{"formula": "layered perovskite RuSr2O4", "case": "at 5 GPa", "xc": "r2SCAN meta-GGA", "relative volume variation [%]": -3.078}
{"formula": "tetragonal Cd2OSe", "sg": "P4/nmm, #129", "xc": "r2SCAN meta-GGA", "volume per atom [Å^3/atom]": 19.0}
{"formula": "orthorhombic ordered Cd0.25Zn0.75S0.5Se0.5", "sg": "Pmm2, #25", "xc": "r²SCAN+rVV10", "remark": "doubtful: it includes the strain energy of another functional's geometry", "heat of formation [eV per atom]": -0.86}
{"formula": "cubic CSe2", "sg": "Pa-3, #205", "xc": "r²SCAN+rVV10", "effective mass of electrons [m0]": 1.75}
{"formula": "orthorhombic Ga2GeSe5", "sg": "Cmcm, #63", "xc": "SevenNet-l3i5 (machine-learned potential)", "heat of formation [eV per atom]": -0.32}
{"formula": "CaTiIrAl", "sg": "P4/nmm", "case": "-1.5% biaxial strain in the (110) plane", "xc": "DFT (PBEsol)", "elastic strain energy [meV atom⁻¹]": 4.866, "mean biaxial stress (tension positive) [GPa]": -2.962}
{"formula": "Rb3BiAs6Se12", "sg": "P-3", "xc": "PET-OMat-S (machine-learned potential)", "volume per atom [Å^3/atom]": 33.1}
{"formula": "Sr2HfPtO6", "sg": "Fm-3m", "case": "at 10 GPa", "xc": "r2SCAN meta-GGA", "volume per atom [Å^3/atom]": 12.4}
{"formula": "wurtzite-stannite CdCu2GeS4", "sg": "Pmn21, #31", "case": "+0.5% biaxial strain in the (010) plane", "xc": "HSE06 hybrid DFT", "theoretical E_gap [eV]": 1.76, "measured": "unstrained CdCu2GeS4 (wurtz-stannite, Pmn21): band gap = 2.0 eV (300 K, average or recommended value)"}
{"formula": "hexagonal CdNi2Y", "sg": "P63/mmc, #194", "xc": "PET-OMat-S (machine-learned potential)", "volume per atom [Å^3/atom]": 17.6}
{"formula": "rhombohedral NiTi3S6", "sg": "R-3, #148", "case": "+0.8% biaxial strain in the (0001) plane", "xc": "DFT (PBEsol)", "volume per atom [Å^3/atom]": 16.2, "measured": "unstrained NiTi3S6 (R-3): volume = 16.95 Å³/atom (diffraction)"}
{"formula": "RuCoCuAl", "sg": "P4mm", "case": "+6.75% shear strain between [001] and [110]", "xc": "HSE12s", "remark": "doubtful: the run may have ended in a false, metastable or unconverged electronic or spin state", "magnetic moment per atom [μB/atom]": 0.67}
{"formula": "MgCo4Ga3", "sg": "R-3m", "xc": "DFT (PBEsol)", "heat of formation [eV per atom]": -0.25}
{"formula": "MgAg2MnO4", "sg": "P2/m", "case": "-0.75% biaxial strain in the (001) plane", "xc": "N12", "max. atomic spin moment ms [Bohr magnetons]": 2.646, "elastic strain energy [meV atom⁻¹]": 1.274, "mean biaxial stress (tension positive) [GPa]": -2.011}
{"formula": "monoclinic AlAgMgSe3", "sg": "Cm, #8", "case": "-2% uniaxial strain along [010]", "xc": "GW (G0W0 from HSE06)", "theoretical E_gap [eV]": 2.38}
{"formula": "triclinic PtNbS2TeSe", "sg": "P1, #1", "case": "P1 order with 80% unlike pairs", "xc": "r²SCAN+D3(BJ)", "density of states N(E) averaged over approximately EF ± 0.4 eV [states/eV per atom]": 0.469}